First-principles data

According to LAK, a Sn dopant on a Ga site (Sn_Ga) in ordered Sc0.5Ga0.5N [R-3m] (1 of 7 replaced) (remark: doubtful: it includes the strain energy of another functional's geometry) has a ΔE_sub of 2.25 eV.

At the PBE level, In2Ga2PAs3 [R3m] (remark: doubtful: it includes the strain energy of another functional's geometry) shows a formation enthalpy of -0.23 eV per atom.

At the PBEsol level, Y3BiCl12 [Im-3m] shows a V/N of 36.4 Å³/atom.

At the MACE-MPA-0+D3(BJ) (machine-learned potential) level, an O dopant on a N site (O_N) (next to 2 Al and 4 Ga) in Al2GaN3 [I4/mmm] (1 of 15 replaced) shows a ΔE_sub of -2.34 eV.

At the MACE-MPA-0 (machine-learned potential) level, a neutral Pb vacancy defect (Vac_Pb) in rock salt PbS (sulfur-rich, 32 atoms/cell) shows a formation energy of 0.78 eV.

At the PET-OMAD-S (machine-learned potential) level, ordered Hf0.5Zr0.5C [P4/mmm] shows a V/N of 12.5 Å³/atom.

At the PBE level, a (110) slab of LuNiZnIn [F-43m] (9.1-Å-thick slab) (remark: doubtful: it includes the strain energy of another functional's geometry) shows a γ_surf of 0.97 J/m^2.

According to rev-vdW-DF2, a freestanding sheet of FeCl2 [R-3m] (1-layer) has an average nearest-neighbor distance ⟨dNN⟩ of 2.450 Å, a thickness between the outermost atoms of 2.825 Å and an a-axis length of 3.467 Å.

At the SevenNet-l3i5 (machine-learned potential) level, Zn2InGaAl2O8 [C2/m] shows a V/N of 10.9 Å³/atom.

At the PBEsol level, a (10-10) slab of GaSb (thickness t ≈ 8 Å) shows a conduction band minimum below the vacuum level of 4.09 eV.

According to PBEsol, a (11-20) slab of In2CS [R3m] (3.8-Å-thick slab) has a conduction band minimum below the vacuum level of 4.18 eV.

According to PBE+D3(BJ), a freestanding sheet of Janus SnSSe (4-layer-thick film) has a computed energy gap of 0.46 eV. When SnSSe (alloy, P-3m1) is measured, the band gap is 1.59 eV (nanostructure, diffuse reflectance).

At the PBEsol level, a neutral Nb vacancy defect (Vac_Nb) (site 2 of 2) in TiNb2MoN4 [Pmm2] (32-atom supercell, referenced to the pure elements) shows a formation energy of 1.99 eV.

According to PBE+rVV10L, ordered Sn0.0625Ge0.0625Si0.875 [Cm] (remark: doubtful: it includes the strain energy of another functional's geometry) has a ΔE_mix vs. C2/m GeSi7 and C2/m SnSi7 of 2.600 meV per atom.

According to PBEsol, a (010) slab of ordered Hf0.5Zr0.5Se2 [P21/m] (7.9-Å-thick slab) has a computed energy gap of 0.84 eV.

At the LDA level, the (10-10) surface of KTlCl2 [P-3m1] (15.0 Å film) (remark: doubtful: it includes the strain energy of another functional's geometry) shows a γ_surf of 0.22 J/m^2.

At the AM05 level, a (10-10) slab of Ba3NBi [P63/mmc] (13.5-Å-thick slab) (remark: doubtful: it includes the strain energy of another functional's geometry) shows a γ_surf of 0.46 J/m^2.

According to HSE06@PBE, a freestanding sheet of MoSeTe [R3m] (3-layer-thick film) (remark: doubtful) has a VBM depth below vacuum of 5.57 eV.

At the PW91 level, a (10-10) slab of hcp Ru (11.6-Å-thick slab) shows a DOS near EF (about ±0.2 eV) of 1.159 states/eV per atom.

At the LDA level, Ge2SiC [P3m1] shows a DOS near EF (about ±0.2 eV) of 0.140 states/eV per atom.

At the r2SCAN level, a F dopant on an O site (F_O) in CuO [P42/mmc] (1 of 16 replaced) shows a ΔE_sub of -0.57 eV.

According to LDA, a freestanding sheet of BP has a computed largest Eg near the Fermi energy of 0.849 eV and a computed HOMO-LUMO gap of 0.849 eV.

According to optB88-vdW, an Al dopant on a Si site (Al_Si) in CoNiSi4 [P4/mmm] ((001)-oriented, in-plane biaxial strain of -1%, 1 of 16 sites doped) has a DOS near EF (about ±0.4 eV) of 0.215 states/eV per atom.

At the LDA level, a (100) slab of SrAg2AlSb [I4mm] (4.4-Å-thick slab) shows a γ_surf of 0.92 J/m^2.